Simulation summary

r2SCAN+rVV10 run on SnZnTl2S4 [I-42m, tetragonal] (remark: without LO-TO splitting) finished: highest zone-center phonon = 365 cm-1
r2SCAN run on defect chalcopyrite Ga2CdS4 [I-4, tetragonal] (remark: without LO-TO splitting) finished: highest zone-center phonon = 362 cm-1 [experiment: highest zone-centre phonon 367 cm⁻¹ (infrared reflectivity)]